Calculated properties

- GeSSe in #156, neutral sulfur vacancy (VS) (site 2 of 2), calculated in a cell of 24 atoms: LAK (remark: doubtful) cell spin magnetic moment 0.262 Bohr magnetons, largest on-site spin moment 0.040 Bohr magnetons
- MgCu2-type BaPd2, platinum substitutional on palladium (PtPd), 1-in-16 replacement: r²SCAN cell length a 8.017 angstrom, doped-site bond distance d_avg, averaged over the 6 nearest neighbours 2.822 angstrom, per-atom volume change ΔV/V0 -0.078 %
- BiSbSe3 in R3m, sheet, 2 layers: r²SCAN (remark: doubtful) electron affinity χ 4.9 eV
- Co3Pd2 in I4/mmm, (110) surface, 3.7 Å film: MACE-MPA-0 (machine-learned potential) γ_surf 1.8 J/m²
- SiGe3 in #160, (11-20) surface, slab thickness 8.0 Å, H-passivated: GGA-PBE surface energy γ relative to the bulk crystal and gas-phase H2 0.293 J/m²
- NaMgBO3 in #15, lithium substitutional on sodium (LiNa), 1-in-6 replacement: r²SCAN substitutional energy 0.1 eV
- MoGeSi in #107, gallium substitutional on silicon (GaSi), 1-in-9 replacement: GGA-PBEsol (remark: doubtful) average DOS within approximately ±0.4 eV of the Fermi level 0.207 states/eV per atom
- AlGa2PAs2 in #44, (100) surface, t_film = 8.0 Å: SevenNet-l3i5 (machine-learned potential) γ_surf 0.7 J/m²
- Mn2RuGe in #40, (100) surface, t_film = 4.1 Å: GGA-PBEsol workfunction 4.7 eV
- Mg3Zn2O5 in #12: GGA-PBE lowest optical phonon frequency at Γ (imaginary shown as negative) 132.6 1/cm
- Co2NiSi6 in #164, (11-20) surface, t_film = 3.8 Å: GGA-PBEsol γ_surf 1.8 J/m²
- PtAgCuIn in Pmmm: vdW-DF-cx average DOS within approximately ±0.4 eV of the Fermi level 0.356 states/eV per atom
- nickel monosilicide (NiSi), slab model of the (100) surface, ~8 Å thick, outermost Si replaced by Ge: GGA-PBEsol workfunction 4.7 eV
- 2H-zinc sulfide, (10-10) surface, t_film = 6.5 Å: SevenNet-0 (machine-learned potential) γ_surf 0.4 J/m²
- CdHgZn2P2BrCl in #8: PET-OMAD-S (machine-learned potential) ΔHf -0.4 eV per atom
- ZrSiC2 in #186, (10-10) surface, t_film = 14.2 Å: PBE0@PBE valence band maximum below the vacuum level 3.8 eV
- WMoS3Te in #6, two-dimensional structure, 1 ML: rev-vdW-DF2 (remark: doubtful) electron affinity χ 4.6 eV
- Cd3SSeTe in #156: GGA-PBE computed ε(lowest unoccupied) − ε(highest occupied) 0.039 eV
- InAlSb2 in P3m1, (11-20) surface, 4.5 Å film: PET-MAD-S 1.6 (machine-learned potential) γ_surf 0.4 J/m²
- layered hexagonal AlN in P63/mmc, (0001) surface, 18.8 Å film: DFT-LDA valence band maximum below the vacuum level 5.4 eV; vs lab value: AlN (P63mc): ionisation energy 9.5 eV (air-exposed epitaxial film, unchanged after sputter and anneal, synchrotron ARUPS)
- YSc3In2N6 in #12, (100) surface, t_film = 14.6 Å: DFT-LDA workfunction 4.1 eV
- TiW in #221, neutral tungsten vacancy (VW), calculated in a cell of 32 atoms: r²SCAN mean radial shift ⟨Δr⟩ of the defect's first neighbours (negative if inward) -0.047 angstrom, maximum host-atom displacement 0.139 angstrom
- PtCuAl4 in #67, (110) surface, t_film = 8.9 Å: GGA-PBE average DOS within approximately ±0.2 eV of the Fermi level 0.419 states/eV per atom
- Al2O3 in R-3, (11-20) surface, 7.2 Å film: PBE0@PBE computed band gap 6.1 eV; vs lab value: bulk Al2O3 (R-3c): band gap 9.0 eV